Simulation summary

SCAN gives B₅P₃As₂ in No. 160 ((0001) biaxial strain, ε = +3%) an electron effective mass of 0.34 mₑ.
DFT (PBE) gives Li₄NbO₄ in No. 87 (remark: doubtful) an average DOS within approximately ±0.2 eV of the Fermi level of 0.029 states/eV per atom.
DFT (LDA) gives ordered Cd₀.₅Zn₀.₅Te in No. 160 (remark: doubtful: it includes the strain energy of another functional's geometry) a formation energy from the elements of -0.35 eV per atom.
DFT (PBEsol) gives NiVAs2 in Pmn21 (-0.8% uniaxial strain along [100]) a net spin moment of 0.18 μ_B/atom.
r2SCAN+D3(BJ) predicts that In₄Al₃GaO₁₂ in No. 146 has a cell volume per atom of 10.3 Å^3/atom.
MACE-MPA-0 (machine-learned potential) predicts that Sr2ZrTiO6 in P4/mmm has a formation energy from the elements of -3.30 eV per atom.
DFT (PBE) predicts that In₂CO in No. 123 ((001) biaxial strain, ε = +2%) has an ε_⊥ (normal to the (001) plane) of -1.388 %.
DFT (r2SCAN) gives Zr₂Ti₂CN₃ in No. 166 ((0001) biaxial strain, ε = +1.5%) a cell volume per atom of 11.2 Å^3/atom.
DFT (PBEsol) gives rock-salt BaSe in Fm-3m (+3.6% uniaxial strain along [111]) a static relative permittivity of 14.2. In the lab, unstrained BaSe (Fm-3m) shows a static permittivity of 10.7.
SevenNet-l3i5 (machine-learned potential) predicts that Ni2AuCuSn4 in P2/m has a lowest q = 0 optical phonon frequency ν_opt (minus sign if imaginary) of 38.50 cm⁻¹.
PET-OMAD-S (machine-learned potential) gives ZrMoSe₄ in No. 187 (remark: doubtful: it includes the strain energy of another functional's geometry) a formation energy from the elements of -0.91 eV per atom.
MACE-MPA-0 (machine-learned potential) predicts that InGaPAs in No. 160 has a lowest q = 0 optical phonon frequency ν_opt (minus sign if imaginary) of 58.38 cm⁻¹.
PET-OMAD-S (machine-learned potential) gives W₂TiRuO₈ in No. 6 ((001) biaxial strain, ε = +0.5%) a cell volume per atom of 10.8 Å^3/atom.
DFT (PBE) predicts that alpha-Co in No. 194 (+2% uniaxial strain parallel to [0001]) has a calculated energy band gap of 0.00 eV. When unstrained Co (P63/mmc) is measured, the band gap is 0 eV (a metal, no gap).
DFT (r2SCAN) predicts that Cs-I (-0.8% uniaxial strain parallel to [001]) (remark: doubtful) has a cell volume per atom of 122.4 Å^3/atom. In experiments on unstrained Cs (Im-3m), the volume is 110.45 Å³/atom (5 K, diffraction).
DFT (PBEsol) gives WVC₂ in No. 156 a density of 9.072 g/cm³, a nearest-neighbor distance averaged over all atoms of 1.955 angstrom, a lattice constant a of 3.210 angstrom, a c lattice constant of 15.93 angstrom and an average distance from the V site to its 4 nearest neighbors of 1.935 angstrom.